## ordered CdS0.5Se0.5 in P-4m2
GLLB-SC results
computed E_gap: 1.81 eV

## NaNS3 in R-3c
HSE06 hybrid DFT results
computed E_gap: 0.00 eV

## AlAs (aluminum arsenide), P = 2 GPa
GW (G₀W₀@PBE) results
computed E_gap: 1.98 eV
experimental value: AlAs (F-43m) at ambient pressure: band gap = 2.16 eV (approximate)

## CaYGeH in P-6m2
HSE06 hybrid DFT results
computed E_gap: 0.00 eV

## ordered In0.5Ga0.5N in P3m1
PBE0 results
computed E_gap: 2.11 eV
experimental value: In0.5Ga0.5N (alloy, wurtzite, P63mc): band gap = 1.75 eV (film, 295 K, optical absorption)

## ordered Sc0.5Ga0.5N in P3m1
TPSS results
computed E_gap: 2.19 eV

## AlBP2 in P-4m2
GW (G₀W₀@PBE) results
computed E_gap: 1.33 eV

## InP (indium(III) phosphide), P = 6 GPa
GW (G₀W₀@LDA) results
computed E_gap: 1.71 eV
experimental value: InP (zinc blende, F-43m) at ambient pressure: band gap = 1.34 eV (300 K)